Simulation summary

## Mg3ZnO4 [R-3m]
HSE results
computed band-gap energy: 5.2 eV

## rhombohedral CuAl2Ga3O8 [R3m]
MACE-MPA-0 (machine-learned potential) results
formation energy: -2.2 eV atom⁻¹

## trigonal K3H2F [P-3m1]
PBEsol+D3(BJ)-ATM results
static k value: 6

## tetragonal CdIrZn2 [I-4m2]
DFT-LDA results
D(E) averaged from about 0.2 eV below to about 0.2 eV above E_F: 0.345 states/eV per atom
average electron speed at the Fermi level: 6.472 10⁵ m/s

## La4Zn [I4/mmm]
GGA-PBEsol results
D(E) averaged from about 0.4 eV below to about 0.4 eV above E_F: 1.323 states/eV per atom
highest Γ-point phonon frequency of the simulation cell: 136.3 cm⁻¹

## tetragonal KZn2AlS4 [I-42m]
PET-MAD-S 1.6 (machine-learned potential) results
compression modulus: 49 GPa

## rhombohedral BeCd2ZnTe4 [R3m]
SG4 results
hole effective mass (harmonic mean over directions): 0.217 m_e

## gahnite (ZnAl2O4), [110] axis strained uniaxially by -1.5%
GGA-PBEsol results
remark: without LO-TO splitting
top zone-centre optical mode: 758 cm⁻¹
expt.: unstrained ZnAl2O4 (Fd-3m): highest zone-centre phonon = 758 cm⁻¹ (single crystal, Raman)

## monoclinic ordered Cs0.5Rb2.5AuBr2 [C2/m], under biaxial strain of -1% in the (001) plane
r2SCAN+D4 results
remark: without LO-TO splitting
top zone-centre optical mode: 94 cm⁻¹

## monoclinic Au2Te2Se [C2/m]
HSE results
frequency of the lowest Γ-point optical mode (negative values denote imaginary frequencies): -46.89 cm⁻¹

## CaPb4S5 [Immm]
PET-MAD-S 1.6 (machine-learned potential) results
formation energy: -1.1 eV atom⁻¹

## YTiB4 [Pmmm], 1 + 1 superlattice
PBEsol+SOC results
D(E) averaged from about 0.4 eV below to about 0.4 eV above E_F: 0.240 states/eV per atom

## MgZr2Rh [P4mm], at 6 GPa
HISS results
computed band-gap energy: 0.0 eV

## tetragonal CoPt5Fe2 [I4/mmm]
GGA-PBEsol results
compression modulus: 249 GPa

## rhombohedral GeSi6C [R3m], [1-100] axis strained uniaxially by +0.8%
BEEF-vdW results
D(E) averaged from about 0.2 eV below to about 0.2 eV above E_F: 0.042 states/eV per atom
strain energy per atom: 0.548 meV/atom
uniaxial stress (tension positive): 1.229 GPa

## trigonal InAl2N3 [P-3m1], [1-100] axis strained uniaxially by +3%
GGA-PBEsol results
remark: without LO-TO splitting
top zone-centre optical mode: 690 cm⁻¹